formula; space group; method; remark; top optical phonon [cm⁻¹]; experimental value
2H-InAs; -; PBE+D3; without LO-TO splitting; 208; InAs (P63mc): highest zone-centre phonon = 217.2 cm⁻¹ (nanostructure, 78 K, Raman scattering)
Ta4VCr2N7; C2/m; MACE-MPA-0 (machine-learned potential); without LO-TO splitting; 540; -
MnCo6Ni5; #156; PET-OMat-S (machine-learned potential); without LO-TO splitting; 290; -
Hf3Mo3C2N4; #164; SevenNet-0 (machine-learned potential); without LO-TO splitting; 588; -